Calculated properties

GFN1-xTB (tight binding) predicts that GeSi5N8 [R-3m] (-3% biaxial strain in the (0001) plane, other dimensions held) has a strain energy per atom of 32.56 meV atom⁻¹ and a ⟨σ$_{∥}$⟩ (tension positive) of -20.25 GPa.
PET-MAD-S 1.6+D3(BJ) (machine-learned potential) gives NaGaTe2 [I-42d, No. 122] an atomic volume of 33 Å³/atom.
DFT (PBE) gives La2ZnMo3O10 [I-4m2] a DOS within ~0.4 eV of E$_{F}$ of 0.462 states/eV per atom and a spin polarisation of the electronic states near the Fermi level of 24.31 %.
DFT (PBEsol) gives ordered Ga$_{0.5}$Al$_{0.5}$As$_{0.875}$Sb$_{0.125}$ [Pm] (uniaxial strain ε = -1% along [001]) an atomic volume of 23 Å³/atom.
DFT (PBEsol) gives HfTi$_{2}$VO$_{8}$ [P-4m2] (+2.4% (001) biaxial strain) a net magnetization of 0.1 μB/atom.
DFT (PBEsol) predicts that titanium dioxide (TiO$_{2}$) [P3$_{1}$21] has an ε$_{∞}$ (isotropic average) of 3.664, a static refractive index n(0) averaged over directions of 1.914 and a n$_{e}$ − n$_{o}$ of 0.036. Experiment gives TiO2 (phase not stated) a refractive index of 2.58. Experiment gives TiO2 (rutile, P42/mnm) an electronic permittivity of 7 and a size of the birefringence of 0.287 (at 589 nm).
DFT (PBE) predicts that Ag3BiSe3 [R3c] has a ρ of 7.113 g cm⁻³, a mean nearest-neighbour (NN) spacing of 2.621 Å, a cell parameter a of 11.97 Å, a c of 8.683 Å and an average distance from the Bi site to its 3 nearest neighbors of 2.765 Å.
DFT (PBE) predicts that Hf3TiAl2C2 [P3m1] (+1.5% biaxial strain in the (10-10) plane) has a DOS within ~0.2 eV of E$_{F}$ of 0.326 states/eV per atom.
rSCAN gives La2Pd2Cd [P4/mbm] (remark: doubtful: it includes the strain energy of another functional's geometry) a ΔE$_{f}$ of -0.8 eV atom⁻¹.
HSE06@PBE predicts that ordered GeSe$_{0.5}$Te$_{0.5}$ [R-3m] has a theoretical smallest direct gap of 0.442 eV.
DFT-LDA gives a sheet of zirconium disulfide (ZrS$_{2}$) (uniaxial strain of +1.5% parallel to the shortest primitive vector) an E$_{vac}$ − E$_{VBM}$ of 6.5 eV.
HSE06@PBE predicts that a sheet of magnesium chloride (MgCl$_{2}$) has an E$_{vac}$ − E$_{VBM}$ of 9.2 eV.
PET-OMat-S (machine-learned potential) gives ordered Na$_{0.75}$Li$_{0.25}$S [P3m1] an atomic volume of 21 Å³/atom.
PBE+D3(BJ) gives tungsten disulfide (WS$_{2}$) [P6$_{3}$/mmc] (uniaxial strain ε = -1.2% along [11-20]) an atomic volume of 17 Å³/atom. As measured, unstrained WS2 (P63/mmc) has a volume of 17.68 Å³/atom (diffraction).
rigid-ion Morse (force field) predicts that manganese orthosilicate (Mn$_{2}$SiO$_{4}$) [Fd-3m] (remark: not the ground state; without LO-TO splitting) has a highest optical phonon frequency at Γ of 858 1/cm.
PET-OMat-S (machine-learned potential) predicts that SrCdH4 [Cmc21] (at 2 GPa) has an atomic volume of 13 Å³/atom.